Compound; Symmetry; System; Theory; Remark; Result; observed
V2S5; Cmmm; -; TPSS; -; net magnetic moment μ 0.13 μB/atom; -
SrNb2O6; P4/mmm; +2.25% biaxial strain in the (001) plane; GGA-PBEsol; -; mean atomic volume 14.1 Å³/atom; unstrained SrNb2O6 (P21/c): volume 13.18 Å³/atom (diffraction)
AlGaN₂; P3m1; biaxial ε_∥ = -1%, (0001) plane; GGA-PBE; -; (0001) out-of-plane strain 0.476 %; -
MoWTaAsP₂; Cm; -; LDA; -; "a 6.493 Å; unit cell dimension b 6.489 Å; c 8.646 Å; density ρ 11.09 g cm⁻³; nearest-neighbor distance averaged over all atoms 2.465 Å; lattice parameter β (conventional cell) 100.8 °"; -
InLaN₂; P4/mmm; -; MACE-MPA-0 (machine-learned potential); -; enthalpy of formation -0.43 eV/atom; -
SiGe₃O₈; Immm; biaxial ε_∥ = +1.5%, (001) plane; MACE-MPA-0 (machine-learned potential); -; mean atomic volume 9.5 Å³/atom; -
TiSiC₂; P3m1; -; LDA; doubtful: it includes the strain energy of another functional's geometry; enthalpy of formation -0.10 eV/atom; -
Ru₂BiNaO₆; R3; -; RPBE; doubtful: it includes the strain energy of another functional's geometry; relative energy vs. the P4mm polymorph -34.82 meV atom⁻¹; -